Relaxed structures from a DFT study of Li on Zn's site in ZnS (F-43m)

They can include metastable forms and reference structures, such as a clean host or a free molecule. Learned potentials proposed many of the starting structures, and made any amorphous part.

A periodic cell (LiS27Zn26, charge -1), relaxed in r2SCAN:
54
Lattice="-8.0852 0 8.0852 0 8.0852 8.0852 -8.0852 8.0852 0" pbc="T T T"
S -4.043 4.044 4.044
S -6.736 6.737 4.035
S -9.435 9.435 4.04
Zn -2.692 2.7 5.394
Zn -5.394 5.403 5.392
Zn -8.086 8.089 5.379
S -6.733 4.039 6.735
S -9.433 6.736 6.738
S -4.036 6.735 6.737
S -12.132 9.434 6.734
S -6.737 9.431 6.737
S -9.433 12.134 6.737
Zn -8.085 5.385 8.084
Zn -10.792 8.091 8.084
Zn -5.38 8.089 8.085
Zn -13.495 10.769 8.114
Zn -8.085 10.796 8.084
Zn -10.768 13.495 8.116
Li -8.077 16.138 8.092
S -9.436 4.042 9.437
S -12.134 6.735 9.433
S -6.737 6.735 9.435
S -14.818 9.447 9.435
S -9.431 9.432 9.432
S -4.04 9.435 9.438
S -12.128 12.123 9.431
S -6.736 12.135 9.433
S -9.457 14.805 9.457
Zn -10.779 5.403 10.778
Zn -13.496 8.127 10.758
Zn -8.085 8.091 10.791
Zn -16.143 10.767 10.758
Zn -10.787 10.788 10.788
Zn -5.396 10.786 10.777
Zn -13.471 13.472 10.785
Zn -8.117 13.494 10.768
Zn -10.767 16.15 10.767
S -9.432 6.734 12.135
S -12.126 9.425 12.131
S -6.733 9.433 12.133
S -14.827 12.122 12.124
S -9.43 12.121 12.133
S -12.125 14.823 12.126
Zn -10.756 8.125 13.499
Zn -13.469 10.79 13.468
Zn -8.115 10.764 13.498
Zn -16.138 13.496 13.489
Zn -10.785 13.472 13.47
Zn -13.486 16.148 13.485
S -9.432 9.439 14.826
S -12.12 12.119 14.828
S -14.797 14.808 14.799
Zn -10.757 10.764 16.144
Zn -13.486 13.494 16.136

A periodic cell (LiS27Zn26, charge +1), relaxed in r2SCAN:
54
Lattice="-8.0852 0 8.0852 0 8.0852 8.0852 -8.0852 8.0852 0" pbc="T T T"
Zn -2.635 2.774 0.141
Zn -5.374 2.702 2.712
Zn -5.206 7.821 2.879
S -4.043 4.098 4.041
S -6.811 6.751 4.01
S -9.46 9.448 4
Zn -2.9 7.819 5.186
Zn -2.713 2.706 5.371
Zn -5.359 5.496 5.353
Zn -8.127 8.15 5.378
Zn -5.418 10.769 5.415
Zn -8.032 13.379 5.377
Zn -7.945 2.774 5.451
S -6.702 4.248 6.7
S -9.467 6.778 6.703
S -12.169 9.449 6.71
S -6.743 9.417 6.742
S -9.442 12.1 6.729
S -4.011 6.751 6.806
S -8.828 1.571 7.344
Zn -5.449 2.779 7.944
Zn -10.792 8.15 8.042
Zn -5.377 13.373 8.029
Zn -8.087 5.534 8.084
Zn -5.381 8.149 8.122
Zn -8.088 10.784 8.083
Zn -10.794 13.38 8.14
Li -8.094 15.617 8.076
S -7.33 1.583 8.839
S -12.161 6.752 9.358
S -9.429 9.417 9.427
S -12.205 12.022 9.436
S -6.729 12.095 9.441
S -9.47 4.247 9.469
S -6.705 6.778 9.465
S -4.001 9.445 9.459
S -9.531 14.665 9.534
Zn -8.225 2.78 10.722
Zn -10.817 5.496 10.81
Zn -8.049 8.148 10.789
Zn -10.755 10.769 10.752
Zn -8.14 13.373 10.793
Zn -13.476 13.459 10.78
Zn -10.788 16.114 10.786
S -12.136 9.412 12.119
S -14.819 12.024 12.052
S -12.127 14.776 12.129
S -9.365 6.751 12.159
S -6.713 9.445 12.169
S -9.436 12.017 12.206
Zn -10.782 13.455 13.473
Zn -13.47 16.114 13.468
S -14.722 14.665 14.724
S -12.049 12.016 14.819

A periodic cell (LiS64Zn63, charge -1), relaxed in r2SCAN:
128
Lattice="-10.7802 0 10.7802 0 10.7802 10.7802 -10.7802 10.7802 0" pbc="T T T"
S -4.043 4.044 4.043
S -6.738 6.739 4.043
S -9.431 9.43 4.04
S -12.132 12.13 4.041
Zn -2.69 2.692 5.383
Zn -5.391 5.394 5.39
Zn -8.093 8.094 5.384
Zn -10.781 10.782 5.373
S -6.738 4.044 6.738
S -9.432 6.735 6.737
S -4.043 6.739 6.738
S -12.128 9.432 6.735
S -6.736 9.431 6.736
S -14.825 12.129 6.736
S -9.434 12.127 6.735
S -12.13 14.824 6.736
Zn -5.398 2.692 8.09
Zn -8.093 5.385 8.093
Zn -2.69 5.399 8.091
Zn -10.783 8.084 8.081
Zn -5.384 8.094 8.093
Zn -13.48 10.78 8.081
Zn -8.082 10.785 8.082
Zn -10.778 13.481 8.081
S -9.431 4.038 9.431
S -12.128 6.735 9.433
S -6.737 6.735 9.432
S -14.825 9.432 9.432
S -9.432 9.431 9.432
S -4.04 9.429 9.431
S -17.52 12.13 9.429
S -12.129 12.128 9.432
S -6.736 12.127 9.434
S -14.825 14.824 9.431
S -9.433 14.824 9.433
S -12.131 17.52 9.43
Zn -10.78 5.375 10.78
Zn -13.479 8.084 10.777
Zn -8.082 8.084 10.783
Zn -16.188 10.782 10.78
Zn -10.781 10.783 10.78
Zn -5.374 10.782 10.781
Zn -18.885 13.457 10.81
Zn -13.479 13.481 10.782
Zn -8.082 13.481 10.778
Zn -16.172 16.171 10.785
Zn -10.78 16.189 10.78
Zn -13.458 18.885 10.809
Li -10.777 21.548 10.783
S -12.13 4.039 12.131
S -14.824 6.735 12.129
S -9.433 6.734 12.129
S -17.521 9.429 12.13
S -12.128 9.431 12.129
S -6.735 9.431 12.129
S -20.199 12.142 12.142
S -14.825 12.127 12.127
S -9.432 12.128 12.129
S -4.04 12.129 12.132
S -17.512 14.827 12.127
S -12.127 14.824 12.127
S -6.736 14.824 12.13
S -14.829 17.51 12.128
S -9.43 17.52 12.131
S -12.146 20.194 12.146
Zn -13.469 5.385 13.469
Zn -16.177 8.094 13.468
Zn -10.778 8.084 13.479
Zn -18.886 10.811 13.455
Zn -13.479 10.784 13.479
Zn -8.082 10.78 13.479
Zn -21.532 13.456 13.455
Zn -16.178 13.478 13.478
Zn -10.783 13.481 13.479
Zn -5.383 13.472 13.47
Zn -18.864 16.164 13.477
Zn -13.479 16.177 13.479
Zn -8.092 16.179 13.469
Zn -16.165 18.863 13.478
Zn -10.81 18.885 13.458
Zn -13.457 21.533 13.457
S -12.129 6.735 14.825
S -14.824 9.431 14.825
S -9.432 9.432 14.826
S -17.512 12.124 14.829
S -12.127 12.126 14.825
S -6.735 12.128 14.825
S -20.215 14.826 14.828
S -14.823 14.819 14.824
S -9.431 14.823 14.825
S -17.517 17.514 14.824
S -12.128 17.509 14.83
S -14.829 20.212 14.829
Zn -13.469 8.094 16.177
Zn -16.17 10.786 16.171
Zn -10.78 10.782 16.188
Zn -18.863 13.478 16.163
Zn -13.477 13.477 16.178
Zn -8.091 13.471 16.178
Zn -21.556 16.171 16.169
Zn -16.17 16.169 16.171
Zn -10.785 16.171 16.172
Zn -18.863 18.863 16.176
Zn -13.478 18.863 16.165
Zn -16.17 21.557 16.17
S -12.129 9.428 17.521
S -14.828 12.124 17.514
S -9.429 12.129 17.521
S -17.517 14.819 17.518
S -12.126 14.826 17.513
S -20.213 17.51 17.512
S -14.822 17.514 17.518
S -17.511 20.211 17.512
Zn -13.454 10.811 18.886
Zn -16.163 13.478 18.864
Zn -10.81 13.456 18.886
Zn -18.862 16.177 18.862
Zn -13.477 16.164 18.864
Zn -21.531 18.885 18.884
Zn -16.176 18.863 18.863
Zn -18.884 21.533 18.883
S -12.14 12.141 20.201
S -14.827 14.826 20.216
S -17.511 17.509 20.214
S -20.194 20.194 20.195
Zn -13.454 13.455 21.532
Zn -18.884 18.885 21.531
Zn -16.169 16.171 21.556

A periodic cell (LiS64Zn63, charge +1), relaxed in r2SCAN:
128
Lattice="-10.7802 0 10.7802 0 10.7802 10.7802 -10.7802 10.7802 0" pbc="T T T"
Zn -5.362 5.352 0.008
Zn -2.651 2.797 0.155
Zn -5.384 2.704 2.709
Zn -0.153 2.799 2.654
Zn -8.074 5.39 2.707
Zn -2.769 5.518 2.768
Zn -7.834 10.466 2.947
S -6.74 6.773 4.04
S -9.497 9.424 4.035
S -12.147 12.141 4.011
S -4.054 4.071 4.054
Zn -8.072 2.704 5.396
Zn -2.709 2.705 5.385
Zn -10.773 5.352 5.418
Zn -5.391 5.43 5.39
Zn -0.008 5.356 5.364
Zn -8.097 8.107 5.39
Zn -10.815 10.825 5.392
Zn -8.126 13.477 5.399
S -6.727 4.071 6.727
S -9.45 6.781 6.71
S -4.04 6.773 6.74
S -12.146 9.448 6.717
S -6.735 9.454 6.735
S -14.833 12.137 6.728
S -9.445 12.127 6.744
S -12.138 14.819 6.731
Zn -2.954 10.467 7.827
Zn -8.012 5.518 8.012
Zn -5.396 2.705 8.071
Zn -10.626 2.797 8.13
Zn -13.461 5.39 8.099
Zn -2.707 5.392 8.074
Zn -10.788 8.127 8.072
Zn -5.39 8.108 8.096
Zn -13.487 10.796 8.074
Zn -8.093 10.793 8.092
Zn -10.792 13.488 8.091
Zn -5.399 13.476 8.127
Zn -8.073 16.142 8.073
Zn -10.727 18.78 8.084
S -9.378 4.264 9.38
S -12.146 6.788 9.415
S -14.844 9.448 9.415
S -9.434 9.449 9.435
S -17.55 12.141 9.413
S -12.134 12.13 9.427
S -6.744 12.127 9.446
S -14.829 14.819 9.423
S -9.43 14.817 9.431
S -12.132 17.492 9.428
S -6.709 6.781 9.45
S -4.033 9.425 9.496
S -11.527 1.612 10.035
Zn -8.126 2.799 10.627
Zn -16.169 10.825 10.746
Zn -8.083 18.778 10.726
Zn -5.417 5.356 10.773
Zn -10.78 5.506 10.781
Zn -13.489 8.127 10.773
Zn -8.072 8.128 10.788
Zn -10.78 10.804 10.781
Zn -5.392 10.825 10.815
Zn -13.469 13.488 10.769
Zn -8.092 13.487 10.792
Zn -10.78 16.159 10.78
Zn -13.477 18.78 10.835
Li -10.784 21.044 10.777
S -10.026 1.617 11.534
S -14.851 6.781 12.111
S -9.414 6.789 12.147
S -17.526 9.424 12.064
S -12.126 9.449 12.126
S -6.716 9.448 12.147
S -14.817 12.127 12.115
S -9.426 12.13 12.135
S -4.009 12.14 12.148
S -17.575 14.776 12.107
S -12.13 14.817 12.131
S -6.73 14.818 12.139
S -14.864 17.452 12.144
S -9.427 17.491 12.133
S -12.181 4.263 12.183
S -12.225 20.088 12.226
Zn -16.162 13.476 13.435
Zn -8.099 5.391 13.462
Zn -16.171 8.107 13.464
Zn -10.773 8.128 13.489
Zn -13.468 10.793 13.468
Zn -8.073 10.796 13.488
Zn -10.769 13.487 13.469
Zn -13.487 16.142 13.488
Zn -16.172 18.845 13.484
Zn -10.834 18.778 13.478
Zn -13.494 21.51 13.495
S -9.414 9.448 14.845
S -14.826 9.454 14.826
S -17.534 12.135 14.807
S -12.115 12.127 14.817
S -6.726 12.136 14.835
S -20.233 14.776 14.767
S -14.834 14.783 14.834
S -9.422 14.818 14.831
S -17.522 17.487 14.819
S -14.845 20.182 14.847
S -12.111 6.781 14.852
S -12.143 17.45 14.867
Zn -13.465 8.108 16.171
Zn -16.173 10.798 16.168
Zn -10.746 10.825 16.169
Zn -13.434 13.476 16.161
Zn -16.17 16.159 16.171
Zn -18.857 18.845 16.169
Zn -13.483 18.844 16.172
Zn -16.17 21.551 16.171
S -12.065 9.425 17.527
S -14.812 12.137 17.529
S -17.506 14.783 17.507
S -20.198 17.452 17.477
S -14.817 17.486 17.523
S -17.494 20.182 17.496
S -9.413 12.14 17.552
S -12.107 14.773 17.577
Zn -18.846 21.51 18.847
Zn -16.168 18.844 18.858
S -20.115 20.088 20.117
S -14.763 14.773 20.234
S -17.474 17.45 20.198

A periodic cell (LiS27Zn26, charge +1), relaxed in HSE06:
54
Lattice="-8.0852 0 8.0852 0 8.0852 8.0852 -8.0852 8.0852 0" pbc="T T T"
Zn -2.639 2.766 0.139
Zn -0.14 2.772 2.64
Zn -5.369 2.703 2.716
Zn -5.213 7.824 2.872
S -4.046 4.108 4.04
S -6.814 6.747 4.014
S -9.463 9.448 4.003
Zn -2.892 7.822 5.193
Zn -2.72 2.708 5.365
Zn -7.948 2.765 5.447
Zn -5.367 5.489 5.364
Zn -8.127 8.15 5.378
Zn -5.421 10.772 5.418
Zn -8.035 13.381 5.381
S -6.715 4.235 6.711
S -9.468 6.782 6.703
S -12.169 9.447 6.706
S -6.747 9.421 6.744
S -9.445 12.096 6.725
S -4.017 6.75 6.811
S -8.823 1.567 7.351
Zn -5.443 2.774 7.944
Zn -10.793 8.151 8.043
Zn -5.381 13.375 8.03
Zn -8.086 5.54 8.083
Zn -5.384 8.151 8.123
Zn -8.086 10.789 8.084
Zn -10.79 13.381 8.135
Li -8.09 15.615 8.081
S -7.334 1.578 8.832
S -12.157 6.747 9.355
S -9.426 9.42 9.423
S -12.201 12.028 9.435
S -6.725 12.094 9.445
S -9.458 4.236 9.455
S -6.705 6.781 9.466
S -4.002 9.442 9.462
S -9.526 14.677 9.525
Zn -10.752 10.771 10.749
Zn -10.808 5.489 10.802
Zn -8.048 8.151 10.788
Zn -8.139 13.375 10.789
Zn -13.478 13.458 10.779
Zn -10.787 16.113 10.787
S -12.136 9.417 12.12
S -14.823 12.027 12.055
S -12.127 14.771 12.127
S -9.36 6.749 12.153
S -6.708 9.443 12.168
S -9.436 12.022 12.204
Zn -10.78 13.456 13.475
Zn -13.469 16.112 13.467
S -14.73 14.678 14.731
S -12.051 12.021 14.82

A periodic cell (LiS27Zn26, charge -1), relaxed in HSE06:
54
Lattice="-8.0852 0 8.0852 0 8.0852 8.0852 -8.0852 8.0852 0" pbc="T T T"
S -4.042 4.044 4.042
S -6.739 6.735 4.039
S -9.437 9.436 4.038
Zn -2.691 2.702 5.392
Zn -5.393 5.403 5.391
Zn -8.087 8.093 5.378
S -6.734 4.043 6.735
S -9.432 6.734 6.735
S -4.039 6.735 6.739
S -12.129 9.436 6.734
S -6.736 9.433 6.738
S -9.433 12.134 6.737
Zn -8.087 5.384 8.086
Zn -10.79 8.091 8.083
Zn -5.378 8.093 8.086
Zn -13.502 10.763 8.11
Zn -8.087 10.796 8.086
Zn -10.764 13.499 8.116
Li -8.076 16.14 8.09
S -9.437 4.039 9.437
S -12.13 6.738 9.435
S -6.734 6.734 9.433
S -14.828 9.433 9.429
S -9.434 9.431 9.436
S -4.037 9.435 9.438
S -12.131 12.12 9.425
S -6.737 12.133 9.434
S -9.443 14.818 9.442
Zn -10.778 5.403 10.778
Zn -13.501 8.122 10.756
Zn -8.084 8.09 10.791
Zn -16.142 10.764 10.756
Zn -10.788 10.793 10.789
Zn -5.394 10.786 10.776
Zn -13.468 13.471 10.786
Zn -8.117 13.499 10.762
Zn -10.764 16.147 10.763
S -9.434 6.738 12.133
S -12.124 9.42 12.127
S -6.734 9.436 12.131
S -14.826 12.122 12.128
S -9.42 12.12 12.133
S -12.128 14.825 12.132
Zn -10.755 8.123 13.504
Zn -13.465 10.788 13.466
Zn -8.112 10.759 13.505
Zn -16.142 13.5 13.49
Zn -10.786 13.469 13.468
Zn -13.494 16.151 13.493
S -9.422 9.427 14.835
S -12.125 12.122 14.83
S -14.81 14.814 14.811
Zn -10.754 10.761 16.141
Zn -13.491 13.5 16.142

A periodic cell (LiS27Zn26, net moment 1 μB), relaxed in HSE06:
54
Lattice="-8.0852 0 8.0852 0 8.0852 8.0852 -8.0852 8.0852 0" pbc="T T T"
Li -8.093 8.079 0.021
Zn -5.392 2.705 2.693
S -4.043 4.042 4.042
S -6.733 6.731 4.035
S -9.43 9.432 4.043
Zn -5.412 0.009 5.412
Zn -2.694 2.705 5.39
Zn -10.787 5.396 5.391
Zn -5.393 5.403 5.393
Zn -8.081 8.087 5.383
S -6.734 4.034 6.736
S -9.434 6.738 6.74
S -4.035 6.732 6.735
S -12.132 9.436 6.739
S -6.737 9.432 6.736
S -9.433 12.128 6.736
Zn -8.082 5.392 8.082
Zn -10.79 8.095 8.088
Zn -5.384 8.088 8.08
Zn -13.5 10.774 8.117
Zn -8.084 10.795 8.085
Zn -10.772 13.493 8.107
S -9.431 4.041 9.433
S -12.131 6.734 9.434
S -6.739 6.738 9.436
S -14.825 9.428 9.43
S -9.431 9.433 9.432
S -4.043 9.43 9.431
S -12.132 12.123 9.438
S -6.736 12.129 9.435
S -9.457 14.799 9.456
Zn -10.778 5.404 10.777
Zn -5.391 5.397 10.788
Zn -13.493 8.123 10.76
Zn -8.088 8.095 10.791
Zn -2.683 8.084 10.768
Zn -16.142 10.773 10.756
Zn -10.787 10.787 10.79
Zn -8.11 13.493 10.773
S -9.432 6.733 12.132
S -12.127 9.423 12.133
S -6.738 9.436 12.133
S -14.828 12.125 12.131
S -9.434 12.122 12.136
S -12.131 14.825 12.133
Zn -10.755 8.122 13.497
Zn -13.468 10.791 13.47
Zn -8.118 10.77 13.504
Zn -16.15 13.502 13.491
S -9.425 9.423 14.835
S -12.128 12.125 14.829
S -14.812 14.815 14.815
Zn -10.757 10.773 16.143
Zn -13.49 13.501 16.151

A periodic cell (LiS27Zn26, charge +1), relaxed in DD-RSH-CAM with forces of up to 0.12 eV/Å left:
54
Lattice="-8.0852 0 8.0852 0 8.0852 8.0852 -8.0852 8.0852 0" pbc="T T T"
Zn -2.63 2.756 0.137
Zn -0.138 2.763 2.631
Zn -5.367 2.702 2.718
Zn -5.235 7.854 2.85
S -4.046 4.114 4.04
S -6.819 6.754 4.006
S -9.462 9.449 4.002
Zn -2.871 7.852 5.214
Zn -2.722 2.707 5.364
Zn -5.367 5.501 5.364
Zn -8.127 8.149 5.378
Zn -5.421 10.771 5.418
Zn -8.032 13.377 5.378
Zn -7.95 2.756 5.456
S -6.716 4.238 6.712
S -9.47 6.783 6.701
S -12.17 9.448 6.707
S -6.748 9.42 6.744
S -9.446 12.098 6.724
S -4.009 6.757 6.816
S -8.817 1.539 7.357
Zn -5.452 2.764 7.946
Zn -10.793 8.15 8.043
Zn -5.378 13.371 8.027
Zn -8.086 5.542 8.083
Zn -5.383 8.149 8.123
Zn -8.086 10.79 8.084
Zn -10.793 13.377 8.139
Li -8.09 15.599 8.081
S -7.339 1.55 8.827
S -12.164 6.754 9.35
S -9.426 9.42 9.422
S -12.207 12.021 9.436
S -6.724 12.097 9.446
S -9.457 4.239 9.454
S -6.703 6.782 9.468
S -4.002 9.443 9.461
S -9.519 14.683 9.519
Zn -10.752 10.771 10.749
Zn -10.808 5.501 10.802
Zn -8.047 8.149 10.788
Zn -8.142 13.371 10.792
Zn -13.476 13.457 10.78
Zn -10.785 16.115 10.785
S -14.822 12.021 12.048
S -12.136 9.425 12.119
S -12.127 14.775 12.127
S -9.355 6.756 12.161
S -6.71 9.444 12.169
S -9.437 12.015 12.21
Zn -10.781 13.455 13.474
Zn -13.471 16.114 13.47
S -14.737 14.684 14.738
S -12.044 12.014 14.819

A periodic cell (LiS27Zn26, charge -1), relaxed in DD-RSH-CAM:
54
Lattice="-8.0852 0 8.0852 0 8.0852 8.0852 -8.0852 8.0852 0" pbc="T T T"
S -4.042 4.045 4.042
S -6.738 6.736 4.038
S -9.437 9.437 4.037
Zn -2.691 2.702 5.392
Zn -5.392 5.403 5.39
Zn -8.087 8.092 5.377
S -6.733 4.044 6.734
S -9.433 6.735 6.735
S -4.038 6.735 6.739
S -12.129 9.438 6.733
S -6.736 9.434 6.737
S -9.433 12.135 6.737
Zn -8.087 5.383 8.086
Zn -10.791 8.09 8.083
Zn -5.378 8.092 8.086
Zn -13.506 10.758 8.109
Zn -8.086 10.796 8.086
Zn -10.76 13.502 8.115
Li -8.076 16.14 8.09
S -9.438 4.04 9.438
S -12.131 6.738 9.435
S -6.734 6.735 9.434
S -14.84 9.422 9.417
S -9.434 9.433 9.436
S -4.037 9.437 9.438
S -12.131 12.121 9.421
S -6.737 12.134 9.434
S -9.431 14.83 9.43
Zn -10.779 5.402 10.778
Zn -13.505 8.121 10.753
Zn -8.084 8.089 10.791
Zn -16.143 10.76 10.752
Zn -10.788 10.792 10.79
Zn -5.394 10.786 10.776
Zn -13.468 13.469 10.787
Zn -8.116 13.502 10.759
Zn -10.76 16.148 10.759
S -9.435 6.739 12.134
S -12.124 9.416 12.127
S -6.734 9.437 12.131
S -14.831 12.122 12.128
S -9.416 12.12 12.134
S -12.128 14.829 12.131
Zn -10.751 8.121 13.508
Zn -13.464 10.789 13.466
Zn -8.111 10.755 13.51
Zn -16.143 13.503 13.494
Zn -10.786 13.467 13.468
Zn -13.498 16.151 13.497
S -9.41 9.415 14.847
S -12.125 12.122 14.835
S -14.822 14.826 14.823
Zn -10.75 10.756 16.142
Zn -13.494 13.502 16.142

A periodic cell (LiS27Zn26, net moment 1 μB), relaxed in DD-RSH-CAM with forces of up to 0.14 eV/Å left:
54
Lattice="-8.0852 0 8.0852 0 8.0852 8.0852 -8.0852 8.0852 0" pbc="T T T"
Li -8.099 8.089 0.025
Zn -2.685 0 2.684
Zn -5.391 2.704 2.692
S -4.04 4.04 4.04
S -6.733 6.732 4.038
S -9.43 9.433 4.041
Zn -5.405 0.035 5.404
Zn -2.692 2.704 5.389
Zn -10.784 5.4 5.393
Zn -5.391 5.399 5.389
Zn -8.08 8.086 5.383
S -6.734 4.041 6.737
S -9.431 6.741 6.741
S -4.038 6.731 6.734
S -12.129 9.441 6.746
S -6.736 9.43 6.737
S -9.437 12.126 6.741
Zn -13.476 5.401 8.088
Zn -8.084 5.392 8.084
Zn -10.786 8.096 8.09
Zn -5.384 8.086 8.079
Zn -13.507 10.774 8.117
Zn -8.085 10.79 8.085
Zn -10.775 13.494 8.105
S -9.431 4.037 9.433
S -12.126 6.739 9.436
S -6.74 6.741 9.433
S -14.835 9.416 9.421
S -9.434 9.439 9.436
S -4.042 9.433 9.431
S -12.135 12.123 9.436
S -6.741 12.127 9.438
S -9.449 14.805 9.449
Zn -10.775 5.4 10.775
Zn -5.392 5.402 10.784
Zn -13.496 8.119 10.76
Zn -8.09 8.096 10.786
Zn -16.136 10.772 10.756
Zn -10.789 10.791 10.792
Zn -8.107 13.493 10.776
S -9.435 6.738 12.128
S -12.125 9.421 12.13
S -6.745 9.442 12.13
S -14.822 12.13 12.134
S -9.432 12.123 12.14
S -12.137 14.828 12.14
Zn -8.086 5.403 13.476
Zn -10.756 8.118 13.5
Zn -13.468 10.784 13.47
Zn -8.117 10.771 13.511
S -9.416 9.411 14.842
S -12.131 12.13 14.825
S -14.807 14.799 14.808
Zn -10.755 10.77 16.138
